First-principles data

With GGA-PBEsol, we obtain for HfO$_{6}$RuY (space group P-31c, #163) a largest atomic magnetic moment of 1.42 μB, a spontaneous magnetization of 0.00 T and a FM stabilisation energy against the most favourable competing order of -44 meV per magnetic atom.

With r²SCAN, we obtain for the GaGeMn$_{2}$Pa(1 0 5) surface (space group I4mm, #107) a surface energy σ of 1.70 J/m2.

Calculations on GeO$_{5}$RuSr (space group C2/c, #15) with r²SCAN (remark: not an altermagnet) yield a transport spin polarization for the optimal current direction of 0.00 %, a largest altermagnetic splitting between spin-up and spin-down bands of 0.00 eV and an average altermagnetic spin splitting of 0.000 eV.

With r²SCAN+rVV10, we obtain for FeMgMnS$_{3}$ (space group Pnma, #62) a magnetic moment per atom of 0.00 Bohr magnetons per atom.

With r²SCAN+rVV10, we obtain for Na3MoO4F (space group Pnma) a formation energy of -2.40 eV atom⁻¹.

With r²SCAN+rVV10, we obtain for Ba$_{5}$Bi$_{2}$O$_{2}$ (space group P4/mmm, #123) a shear elastic modulus of 17 GPa and an elastic modulus (E) of 46 GPa.

Calculations on the IrMn$_{2}$Pt(2 1 2) surface (space group P4/mmm, #123) with r²SCAN yield a surface energy σ of 2.24 J/m2.

With r²SCAN, we obtain for the (010) surface of Ba2Si(BF4)2F6 (space group C2/m) a surface energy σ of 0.26 J/m2.

Calculations on O$_{5}$Ti$_{2}$Zn$_{2}$ (space group Cm, #8) with r²SCAN+U (remark: the magnetic order is undecided) yield a magnetic moment per atom of 0.00 Bohr magnetons per atom.

With r²SCAN, we obtain for the (011) surface of Fe2Ge (space group Pbcm) a work function Φ of 4.56 eV.

With r²SCAN, we obtain for diantimony tritelluride (space group Pbcn, #60) a theoretical energy band gap of 0.13 eV. Experiment gives Sb2Te3 (R-3m) a band gap of 0.28 eV.

With GGA-PBEsol, we obtain for Mg$_{5}$Nb$_{3}$O$_{12}$ (space group R3c, #161) a shear elastic modulus of 78 GPa and an elastic modulus (E) of 202 GPa.